When a 2D form of MoZrTi2Se8 is calculated with r²SCAN, the lattice constant a is 6.225 Å, the lattice constant b is 7.201 Å and the height between the outermost atoms is 3.152 Å.
When a neutral Pd vacancy (V_Pd) in In4CuPd (space group I422) (supercell of 24 atoms) is calculated with mBEEF (remark: doubtful), the density of states within about 0.4 eV of the Fermi level is 0.374 states/eV per atom.
When a neutral Nb vacancy (V_Nb) in NbTeBr3 (space group P2/c) (supercell of 40 atoms) is calculated with LDA (remark: doubtful), the calculated widest gap near the Fermi level is 0.488 eV.
Experiment gives BaLaNiO4 (tetragonal K2NiF4 type, I4/mmm) a Debye temperature of 327 K (ceramic, calorimetric, low-temperature specific heat below 16 K). We ran PET-OMAD-S (machine-learned potential) on BaLaNiO4 (space group Cmcm) and found that its elastic Debye temperature is 374.1 K.
We ran HSE12 on Pd2WHfSi2 (space group Pmn2_1) and found that its density of states within about 0.4 eV of the Fermi level is 0.299 states/eV per atom.
When the (100) surface of RhSn4 (space group P4/nbm) (12.6 Å film) is calculated with HSE06, the calculated band gap is 0.00 eV.
We ran GFN1-xTB (tight binding) on a neutral Si-on-Ge antisite (Si_Ge) (site 1 of 2) in GeSi3C3Sn (space group P3m1) (supercell of 48 atoms) and found that its density of states within about 0.4 eV of the Fermi level is 0.121 states/eV per atom.
When Zn substituting for B (4-fold site) in KB3H8 (space group P21/m) (16.7% Zn) is calculated with PBEsol, the net spin moment of the cell is 1 μB and the largest spin moment on one atom is 0.187 μB.
We ran PBEsol on Ga6YCa2 (space group P6/mmm) (remark: without LO-TO splitting) and found that its highest zone-center phonon is 243 cm-1.
We ran PBEsol on ZnAg4 (space group C2/m) (remark: without LO-TO splitting) and found that its highest zone-center phonon is 171 cm-1.
When the (10-10) surface plane of Co3RuNb2 (space group P6_3/mmc) (12.4 Å thick film) is calculated with HSE06 (remark: doubtful: it includes the strain energy of another functional's geometry), the surface energy is 2.24 J/m2.
When Sr2In (space group P31m) is calculated with HSEsol, the density of states within about 0.4 eV of the Fermi level is 0.718 states/eV per atom.
When MnSrSb2 (space group P4/nmm) is calculated with MACE-MPA-0 (machine-learned potential) (remark: not the ground state), the volume is 27.8 Å³/atom.
When a neutral Ga-on-Sc antisite (Ga_Sc) (next to 4 Ga, 1 Pd and 3 Rh) in Ga2PdRhSc4 (space group R-3m) (supercell of 32 atoms) is calculated with r²SCAN, the density of states within about 0.4 eV of the Fermi level is 0.567 states/eV per atom.
When a neutral As vacancy (V_As) (site 1 of 4) in Al7GaAs4Sb4 (space group R3m) (supercell of 48 atoms) is calculated with MGGAC, the calculated gap between filled and empty levels is 0.000 eV.
When RhCu2I6 (space group R-3) is calculated with r2SCAN+SOC, the density of states within about 0.4 eV of the Fermi level is 0.779 states/eV per atom.
We ran vdW-DF3-opt2 on a sheet of ZrSSe (space group P2/m) (1 layer) and found that its electron affinity is 5.47 eV.
When a Sn atom occupying an In lattice site (Sn_In) (next to 2 As and 2 Sb) in Al3In3As4Sb2 (space group Cm) (1-in-9 replacement) is calculated with PBEsol (remark: doubtful), the substitution energy is 0.56 eV.
When NbTa10 (space group C2/m) is calculated with r2SCAN+SOC, the density of states within about 0.4 eV of the Fermi level is 1.305 states/eV per atom.
When a neutral Sc vacancy in ScTiSnN (space group P-3m1) (32-atom cell, from the pure elements) is calculated with HSE06 (remark: doubtful: it includes the strain energy of another functional's geometry), the formation energy is 3.33 eV.
We ran MACE-MPA-0 (machine-learned potential) on PdBaGe (space group P2_13) and found that its formation energy is -0.73 eV/atom.
When a neutral Ta vacancy (V_Ta) (next to 8 W) in RuW3Ta4 (space group Pmmm) (supercell of 32 atoms) is calculated with HSEsol, the density of states within about 0.4 eV of the Fermi level is 0.498 states/eV per atom.
We ran LDA on the (1 1 0) surface plane of Al3Rh2Ti (space group P4/mmm) (8.3 Å thick film) and found that its calculated band gap is 0.00 eV.
We ran r2SCAN+SOC on the (1 1 0) surface plane of AuPdCa2 (space group Fm-3m) (5.0 Å thick film) and found that its surface energy is 0.68 J/m2.